Within r²SCAN, Rb2TcBr6 (space group Fm-3m) is found to have a ρ of 4.20 g/cm^3, a decomposition energy (negative if stable) of -109 meV per atom and a cohesive energy (E_coh) of 3.07 eV per atom.

ordered Ta0.5Nb1.5FeB2 (space group Amm2, #38) was studied in r²SCAN, where its magnetic moment per atom equals 0.00 μB/atom.

Fe2MnO4 (space group Pmn21, #31) was studied in r2SCAN+U, where its mean atomic volume equals 14.2 Å3/atom. In experiments on Fe2MnO4 (Fd-3m), the volume is 10.96 Å³/atom (diffraction).

Within r²SCAN, Zr2Si (space group I4/mcm, #140) is found to have a phonon-limited resistivity at 300 K along the most conductive direction (r2SCAN) of 12.03 μΩ cm, a resistivity ratio of the least conductive to the most conductive direction at the r2SCAN level of 2.62, a phonon contribution to the resistivity at 77 K (Ziman formula, r2SCAN meta-GGA) of 2.44 μΩ cm, a phonon-limited (1/ρ)(dρ/dT) at T = 300 K from r2SCAN of 0.38 % per K, a τ_Drude (300 K, r2SCAN) of 19.1 fs and a r2SCAN plasma frequency of 3.54 eV.

Within r²SCAN, Ru3Sn7 (space group Im-3m) is found to have a mismatch between the occupied parts of the Ru d band and the palladium d band of 0.39 eV.

SnTiBa4O8 (space group Cmmm, #65) was studied in derived from the RPA on the volume (on PBEsol's orbitals), where its density (RPA) equals 6.33 g/cm^3.

Ba2(CN2)Cl2 (space group C2/m) was studied in HSE, where its calculated direct band gap equals 5.38 eV.

Within r2SCAN+rVV10, Li3Cr3V2S8 (space group P-3m1) is found to have a ρ of 3.62 g/cm^3, a decomposition energy (negative if stable) of 15 meV per atom and a cohesive energy (E_coh) of 4.46 eV per atom.

Within optB86b-vdW, CdBiO2Br (space group I4mm, #107) is found to have an E_f of -1.17 eV per atom.

MnCs2Cl6 (space group Fm-3m, #225) was studied in r2SCAN+U+rVV10, where its ρ equals 3.44 g/cm^3 and its decomposition energy (negative if stable) equals -50 meV per atom.

SrAl2O(BO3)2 (space group R32) was studied in HSE, where its calculated E_g equals 6.39 eV.

BeOsCoTa (space group F-43m, #216) was studied in r²SCAN, where its calculated E_g equals 0.00 eV.

PtLi2Br5 (space group P-1, #2) was studied in r2SCAN+rVV10, where its magnetic moment per atom equals 0.00 μB/atom.

Within r²SCAN, ZnFe2Na4P4 (space group I-42m, #121) is found to have a highest magnetic moment on any atom of 3.14 μB, a saturation magnetisation μ_0M_s of 0.00 T and an energy advantage of parallel spin alignment over the best alternative arrangement of -424 meV per magnetic atom.

VZrP (space group Pnma, #62) was studied in GGA-PBE, where its magnetic moment per atom equals 0.00 μB/atom.

Within r2SCAN+rVV10, Sn2Cs2Se5 (space group I-42m, #121) is found to have a mean atomic volume of 39.0 Å3/atom.

YLi3P2 (space group P-3m1, #164) was studied in r²SCAN, where its E_f equals -1.16 eV per atom.

U3SrK4O12 (space group Im-3m, #229) was studied in r2SCAN+rVV10, where its magnetic moment per atom equals 0.00 μB/atom.

Within HSE, Nd3NbO7 (space group Cmcm) (remark: 4f levels left out) is found to have a calculated direct band gap of 4.46 eV.

Bi2Pd (space group Cmce, #64) was studied in r²SCAN, where its mean atomic volume equals 25.8 Å3/atom. Measurements on Bi2Pd (I4/mmm) find a volume of 24.46 Å³/atom (diffraction).

Within GGA-PBE, Mg2CeSi2 (space group P4/mmm, #123) is found to have a magnetic moment per atom of 0.00 μB/atom.

Within r2SCAN+rVV10, BeBiCl5 (space group C2/c, #15) is found to have a magnetic moment per atom of 0.00 μB/atom.

Within GGA-PBE, Os2Ru2Ni3O12 (space group C2/m, #12) is found to have a bulk modulus of 242 GPa.

TaLiF6 (space group P42/m, #84) was studied in r²SCAN, where its bulk modulus equals 8 GPa.

Within GGA-PBE, Hf2Lu2BS3 (space group P-3m1, #164) (spin-unpolarized) is found to have a bulk modulus of 118 GPa.

Within r²SCAN, AlNi2 (space group P6422, #181) is found to have an E_f of -0.41 eV per atom.

Within r²SCAN, La5FePb3 (space group P63/mcm) is found to have a calculated E_g of 0.00 eV.

CuBiSrS3 (space group Pmmn, #59) was studied in r²SCAN, where its mean atomic volume equals 23.6 Å3/atom.

Zn3Cs2N2S (space group P-62m, #189) was studied in r²SCAN, where its magnetic moment per atom equals 0.00 μB/atom.

Within r²SCAN, ReHfSr2O6 (space group P-62c, #190) is found to have a calculated E_g of 1.57 eV.

Within r²SCAN, CrCuBaS3 (space group Cmcm, #63) is found to have a r2SCAN full-QHA average linear CTE at 300 K of 16.2 ppm/K and a degree of cancellation of the positive CTE contribution by negative thermal expansion (NTE) modes at T = 300 K, calculated with r2SCAN of 0.0 %.

Zr5Ta3N4 (space group P4mm) was studied in r²SCAN, where its mean atomic volume equals 14.7 Å3/atom.